[HSE06@PBE] BiSb3SeTe5 (space group No. 8), free-standing 2D crystal, 1 layer (remark: doubtful): electron affinity χ = 4.05 eV
[DFT-PBEsol] In4P3Sb (11-20) surface (space group No. 160), 8.5 Å film: ionization potential = 5.01 eV
[DFT-r2SCAN] Si4Sn3Ge (space group No. 215), neutral interstitial hydrogen, 32-atom cell: average DOS within approximately ±0.4 eV of the Fermi level = 0.133 states/eV per atom
[DFT-HSE06] CsVS3, slab model of the (100) surface, about 10 Å thick (on the ordered crystal's own axes), with Se for the outermost S: calculated direct band gap = 0.800 eV
[PET-OMat-S (machine-learned potential)] PtGeSe (space group No. 29): atomic volume = 19.0 Å³ per atom [lab value: volume 18.24 Å³/atom (diffraction)]
[r2SCAN+SOC] Zr2WMoS8 (space group Pmm2), neutral S vacancy (next to 1 W and 2 Zr), 24-atom cell: average DOS within approximately ±0.4 eV of the Fermi level = 0.435 states/eV per atom
[DFT-HSE06] Na2AgPO4 (100) surface (space group No. 121), 7.2 Å film: ionization potential = 5.10 eV
[DFT-HSE06] cubic Laves phase YbPt2, neutral platinum vacancy defect, 24-atom cell (remark: doubtful): average DOS within approximately ±0.4 eV of the Fermi level = 0.508 states/eV per atom
[DFT (LDA)] AlInSi2S6 (space group No. 149): conduction-band effective mass = 0.21 m_0
[rVV10] VPt2S4Te2 (space group No. 12), free-standing 2D crystal, 1 layer (remark: doubtful): average DOS within approximately ±0.2 eV of the Fermi level = 0.449 states/eV per atom, spin polarization P close to the Fermi level = 82.47 %, largest single-site spin moment (m_max) = 1.217 μB
[DFT-HSE06] ScHf2Pt2 (space group P4/mbm): average DOS within approximately ±0.4 eV of the Fermi level = 0.685 states/eV per atom
[r2SCAN+rVV10] Cd2SnS2Se (space group No. 156), neutral sulfur antisite on the tin site, 24-atom cell, from the pure elements: formation enthalpy = 1.79 eV
[r2SCAN+D3(BJ)] BaSrCaRuO6 (space group F-43m) (remark: not the ground state): atomic volume = 14.0 Å³ per atom
[r2SCAN+SOC] Cd2HgZnSe4 (space group Amm2), Sb substituting for Cd, 1 in 8 (remark: doubtful: it includes the strain energy of another functional's geometry): substitution energy = 2.65 eV
[DFT-HSE06] CaY2ZrAs4 (space group No. 10), substitutional barium on the calcium site, 1 in 4: average DOS within approximately ±0.4 eV of the Fermi level = 0.111 states/eV per atom
[DFT-r2SCAN] Fe5Co2Pt2Ni (110) surface (space group No. 99), 3.8 Å film: γ_surf = 2.29 J/m^2